Computed values

monoclinic Zn$_{2}$HgSbI$_{3}$ (Pm); HSE06 hybrid DFT; calculated smallest direct gap: 1.121 eV; hole mass (harmonic mean over directions): 0.244 m_e
triclinic H$_{2}$SeCl (P1); HSE06+D3(BJ); calculated smallest direct gap: 4.115 eV
monoclinic InGeS$_{3}$ (C2/m); r2SCAN+D3(BJ); calculated smallest direct gap: 1.225 eV
wolframite-type gallium orthotantalate (P2/c); B3LYP; calculated smallest direct gap: 5.587 eV
trigonal SnSb$_{4}$Se$_{7}$ (P$\bar{3}$m1); HISS; calculated smallest direct gap: 0.407 eV
BaSrCdAs2 (Cmc21); HSE06 hybrid DFT; calculated smallest direct gap: 1.212 eV
trigonal MgCd$_{2}$F$_{6}$ (P$\bar{3}$1m); PBEsol+U; calculated smallest direct gap: 3.928 eV
columbite titania; HSE06 hybrid DFT; calculated smallest direct gap: 4.297 eV; vs observed: TiO2 (anatase, I41/amd): smallest direct gap 3.98 eV (experiment quoted from earlier work)
tetragonal Ga$_{4}$NAs$_{2}$Sb (I$\bar{4}$2m); GLLB-SC; calculated smallest direct gap: 0.624 eV
Sn2GeS2Se4 (P3m1); optB88-vdW (remark: doubtful: the gap is so narrow that the bands may be crossed or inverted); calculated smallest direct gap: 0.277 eV
rhombohedral ordered In$_{0.2}$Ga$_{0.4}$Al$_{0.4}$N (R3m); r2SCAN meta-GGA; calculated smallest direct gap: 1.387 eV
SbPO4 (Cmcm); GW (G₀W₀@PBEsol); calculated smallest direct gap: 5.551 eV
rhombohedral MgY$_{2}$HfO$_{6}$ (R$\bar{3}$); DFT-LDA; calculated smallest direct gap: 4.439 eV
α-stannous oxide, -2% uniaxial strain along [110]; rVV10; calculated smallest direct gap: 2.036 eV; vs observed: unstrained SnO (P4/nmm): smallest direct gap 2.5 eV
rhombohedral ordered MoS$_{0.5}$Se$_{0.5}$Te (R3m), -2.4% biaxial strain in the (0001) plane; r2SCAN+rVV10+SOC; calculated smallest direct gap: 1.153 eV
cubic NaBaScWO$_{6}$ (F$\bar{4}$3m); HSE06 hybrid DFT; calculated smallest direct gap: 3.773 eV
rhombohedral Ca$_{4}$N$_{2}$HI (R$\bar{3}$m); HSE06 hybrid DFT; calculated smallest direct gap: 3.285 eV; hole mass (harmonic mean over directions): 0.562 m_e; shear modulus (Hill average): 37.21 GPa; Young's modulus (Hill average): 90.72 GPa; elastic constant C11: 131.2 GPa; elastic constant C12: 36.27 GPa
cubic Sr$_{6}$ZrSe$_{8}$ (Fm$\bar{3}$m), on the lattice of Ca6ZrSe8; HSE06 hybrid DFT; calculated smallest direct gap: 2.462 eV
tetragonal ordered K$_{0.5}$Li$_{0.5}$MgBi (P4mm); evGW0@r2SCAN; calculated smallest direct gap: 1.202 eV
B3 beryllium sulphide, -1% uniaxial strain along [001]; DFT (PBEsol) (remark: doubtful: the k-points may have missed a band edge, or a crossing of bands); calculated smallest direct gap: 5.518 eV
orthorhombic ordered In$_{0.8}$Al$_{0.2}$N (Imm2), -1.2% uniaxial strain along [010]; B1WC; calculated smallest direct gap: 1.025 eV
orthorhombic In$_{3}$NP$_{2}$ (C222); HSE06 hybrid DFT; calculated smallest direct gap: 0.238 eV
TiW2O8 (P-3m1), on the lattice of HfW2O8; HISS; calculated smallest direct gap: 4.682 eV
InAl6N7 (R3m), +0.5% uniaxial strain along [0001]; HSE06 hybrid DFT; calculated smallest direct gap: 2.475 eV